1. rock-salt TiN, (001) surface plane, film 8.5 angstroms in thickness: DFT (PBEsol) average DOS within approximately ±0.2 eV of the Fermi level 0.538 states/eV per atom
2. Mo1 N6 W3 Zr2 (Cm, monoclinic): DFT (PBEsol) E_f -0.85 eV per atom
3. Li3 Mg2 (P3m1, trigonal): DFT (PBEsol) lattice parameter along the a axis 3.096 angstrom, lattice constant c 25.25 angstrom
4. N3 Ti2 Zr1 (P-3m1, trigonal), neutral interstitial boron (B_{i}), 24-atom simulation cell, with respect to the elemental phases: SevenNet-0 (machine-learned potential) defect formation enthalpy ΔHf 2.94 eV
5. Ge5 N8 Sn1 (Pm, monoclinic), neutral tin self-interstitial (Sn_{i}), 28-atom supercell: r2SCAN meta-GGA calculated widest gap in the density of states around EF 1.173 eV, calculated E_LUMO − E_HOMO 1.173 eV
6. AuBe5-type ZrNi5: DFT-LDA (remark: doubtful) average DOS within approximately ±0.4 eV of the Fermi level 1.163 states/eV per atom, spin polarisation of the electronic states near the Fermi level -18.18 %
7. MoWS4 (P-6m2), Sb substituting for Mo, 1 in 4: PBE+D3(BJ) (remark: doubtful) total magnetization of the cell 0.182 Bohr magnetons, max. atomic spin moment ms 0.039 Bohr magnetons
8. tetragonal NaTaO3 (P4/mbm, tetragonal): r²SCAN0 calculated band gap 4.80 eV; vs experimental value: NaTaO3 (orthorhombic perovskite, Pnma): band gap = 4.0 eV
9. Ge2 O6 Sn1 (C2, monoclinic): rigid-ion Morse (force field) volume per atom 22.8 Å3/atom
10. VB (Fm-3m), (110) surface, 9.1 Å film: DFT (PBE) work function φ 4.28 eV
11. Bi1 Ga1 In2 O6 (R3, rhombohedral): DFT (PBE) lattice parameter along the a axis 5.559 angstrom, lattice constant c 14.87 angstrom
12. Al2 Cu1 Mn1 (P4/mmm, tetragonal), cobalt replacing copper (Co_{Cu}), sublattice concentration 1/8: DFT (PBEsol) lattice parameter along the a axis 2.793 angstrom, lattice constant c 6.475 angstrom, ⟨dNN⟩ (dopant site, 12-fold coordination) 2.605 angstrom, change in average atomic volume -0.875 %
13. C2 Si1 W1 (P63mc, hexagonal), (11-20) surface plane, film 6.2 angstroms in thickness: DFT (PBEsol) surface energy σ 2.21 J m⁻²
14. Hf1 O2, thin film exposing the (100) face, thickness of about 9 Å, with substitution of the outermost Hf by Zr: DFT (PBE) ionization energy 4.96 eV
15. S1 Te1 Ti1 (P3m1, trigonal), 2D form, 1-layer: rVV10 mean nearest-neighbour (NN) spacing 2.557 angstrom, thickness excluding van der Waals radii 3.123 angstrom, lattice parameter along the a axis 3.626 angstrom
16. YCoO3 (R-3c), (11-20) surface, 10.6 Å film: DFT-LDA mean nearest-neighbour (NN) spacing 1.920 angstrom, slab thickness d between the centres of the outermost atoms 9.846 angstrom, shortest interatomic distance d_min 1.811 angstrom
17. nickeline (NiAs): DFT (PBEsol) volume per atom 14.0 Å3/atom; vs experimental value: volume = 14.07 Å³/atom (diffraction)
18. MgPdPt2N3F3 (Pm): DFT (PBEsol) calculated band gap 0.00 eV
19. Hg4 S1 Se2 Te3 Zn2 (Pm, monoclinic): DFT (PBEsol) volume per atom 28.8 Å3/atom
20. gamma-CsPbI3 (Pnma), (010) surface, 4.9 Å film: DFT (PBE) mean nearest-neighbour (NN) spacing 3.191 angstrom, slab thickness d between the centres of the outermost atoms 5.324 angstrom, shortest interatomic distance d_min 2.987 angstrom
21. Mo2 S3 Se1, 2D form: revTPSS (remark: doubtful) ionization energy 5.59 eV
22. In1 Se1, 2D form: PET-OMAD-S (machine-learned potential) E_f -0.45 eV per atom
23. C1 Ge2 Si1 (Cm, monoclinic), neutral germanium monovacancy (V_{Ge}) (next to 4 Ge), 32-atom simulation cell, with respect to the elemental phases: PET-MAD-S 1.6 (machine-learned potential) defect formation enthalpy ΔHf 0.86 eV
24. InAlCTe (R3m), neutral In vacancy, 28-atom cell, from the pure elements: PET-OMat-S (machine-learned potential) defect formation enthalpy ΔHf 0.17 eV